Simulation summary

CdHgSeTe in Pmm2, orthorhombic by PBE -> formation energy per atom -0.3 eV atom⁻¹
SnSi2O6 in C2, monoclinic, uniaxial strain ε = +0.5% along [100] by PBE -> computed minimum direct band gap 3.409 eV
FeCoB2 in Pmc21, orthorhombic, ε_biax = -3.6% in the (001) plane, all other strains zero by vdW-DF-C09 -> total magnetic moment per atom 0.3 μB per atom
Sn2MgIn in Fm-3m by PET-OMAD-S (machine-learned potential) -> formation energy per atom 0.0 eV atom⁻¹
Ga7AlP8 in P-4m2, +2.4% biaxial strain in the (001) plane by r2SCAN+D3(BJ) -> volume 21 Å³/atom
CoPd2Pt in P2/m by PET-OMat-S (machine-learned potential) -> VRH shear modulus G 69.90 GPa, Young's modulus (Voigt–Reuss–Hill average) 184.4 GPa, polycrystalline Poisson's ratio ν (Hill average) 0.319, longitudinal acoustic velocity (polycrystalline average) 4.428 km/s, isotropic aggregate VS 2.283 km/s, Debye temperature from elastic wave velocities 312.5 K
ZrVSi4 in F222, orthorhombic by PBEsol -> density 4.881 g/cc, ⟨dNN⟩ 2.553 Å, length of lattice vector a 4.828 Å, b 8.301 Å, c lattice constant 8.642 Å, mean distance between the vanadium site and the 10 closest atoms 2.701 Å
Pb2ZrHfO6 in I4mm by WC -> effective mass of electrons 0.32 m_0
AlBN2 in P-3m1, trigonal, external pressure of 6 GPa by PBEsol+D3 -> orientationally averaged effective hole mass (harmonic average) 2.217 m_0
SrCaTi2O6 in P4/mmm, tetragonal, keeping the BaCaTi2O6 lattice by SCAN -> computed minimum direct band gap 2.318 eV
Ba3TaTi2O9 in P4/mmm, tetragonal by PBEsol -> electronic density of states near the Fermi level (within about 0.4 eV) 0.194 states/eV per atom, maximum spin magnetic moment on a single atom 0.094 Bohr magnetons
TiSi2O6 in C2, at 7.5 GPa by PBE -> computed band gap Eg 4.5 eV
AgSbS2 in R3m by PBEsol -> volume 23 Å³/atom; vs lab value: AgSbS2 (C2/c): volume = 23.17 Å³/atom (diffraction)
moly disulfide (MoS2), 2D sheet by PBE -> ⟨dNN⟩ 2.418 Å, thickness between the outermost atoms 3.466 Å, length of lattice vector a 3.178 Å, b 5.722 Å, mean distance between the sulfur site and the 3 closest atoms 2.444 Å
HfZr3O8 in Pmm2, orthorhombic, -2% (001) biaxial strain by PBEsol -> computed minimum direct band gap 4.324 eV
Hf3ZrO8 in Amm2, orthorhombic, ε_biax = +1.6% in the (001) plane, all other strains zero by PBE -> half-trace of the in-plane stress tensor (compression negative) 8.695 GPa
HgMgSe2 in R3m, rhombohedral by r2SCAN -> density 5.702 g/cc, ⟨dNN⟩ 2.603 Å, length of lattice vector a 4.303 Å, c lattice constant 20.86 Å, shortest Hg–X distance (X any atom) 2.665 Å
Hg2SeTe in P3m1, trigonal, uniaxial ε_[11-20] = +3%, ε⊥ = 0 by PBEsol -> lowest zone-center optical phonon frequency (negative if imaginary) 19.44 1/cm
Ca2SnTeO6 in C2/m, monoclinic by PBE -> minimum first-shell distance around Sn 2.093 Å, longest Sn bond length in the first coordination shell 2.134 Å
Cu3Al5 in Pm, -3.6% biaxial strain in the (001) plane by revPBE+D3(BJ) -> computed band gap Eg 0.0 eV
1T-titanium(IV) selenide in P-3m1, trigonal by PBE+D3(BJ) -> density 5.556 g/cc, ⟨dNN⟩ 2.541 Å, length of lattice vector a 3.481 Å, c lattice constant 5.862 Å, mean distance between the titanium site and the 6 closest atoms 2.541 Å; vs lab value: density = 5.26 g/cm³ (hexagonal), a = 3.54, c = 6.007 Å (hexagonal)
La3ScO6 in P3m1, on the lattice of La3YO6 by PBE -> computed band gap Eg 3.4 eV
B2 rhodium aluminide in Pm-3m, cubic, external pressure of 5 GPa by PBEsol -> electronic density of states near the Fermi level (within about 0.2 eV) 0.254 states/eV per atom, average band velocity magnitude at EF 5.864 10⁵ m/s, unscreened plasma energy averaged over polarisation directions 4.968 eV, orientationally averaged ρλ figure of merit 16.92 10⁻¹⁶ Ω m²
luzonite-type In3GaAs4 in P-43m, +3% biaxial strain in the (001) plane by PET-OMat-S (machine-learned potential) -> energy relative to the unstrained structure 11.04 meV atom⁻¹, half-trace of the in-plane stress tensor (compression negative) 2.043 GPa
FeHf2NbO8 in Cmm2, orthorhombic by LDA -> formation energy per atom -3.2 eV atom⁻¹
SnGeS2 in Pmn21, orthorhombic by LDA -> lowest zone-center optical phonon frequency (negative if imaginary) 48.14 1/cm
SrCuMnAs2 in I-4m2, tetragonal by optB88-vdW -> total magnetic moment per atom 0.8 μB per atom
KY2CuS4 in Cmcm, orthorhombic by PET-MAD-S 1.6 (machine-learned potential) -> volume 23 Å³/atom; vs lab value: volume = 22.50 Å³/atom (diffraction)
K2PtH6 in Fm-3m, +2.4% biaxial strain in the (110) plane by PBE -> density 3.296 g/cc, ⟨dNN⟩ 1.924 Å, minimum first-shell distance around K 2.880 Å, longest K bond length in the first coordination shell 2.987 Å, (110) out-of-plane strain -1.685 %
wurtzite aluminum monophosphide by r2SCAN (remark: without LO-TO splitting) -> highest Γ-point phonon frequency 439 1/cm
WGeSi in Cmmm, orthorhombic, ε_biax = +2.4% in the (001) plane, all other strains zero by PBE -> electronic density of states near the Fermi level (within about 0.2 eV) 0.240 states/eV per atom, energy relative to the unstrained structure 24.52 meV atom⁻¹, half-trace of the in-plane stress tensor (compression negative) 10.60 GPa
TaNb2C3 in P-3m1, trigonal, keeping the TaNb2N3 lattice by PBE -> computed band gap Eg 0.0 eV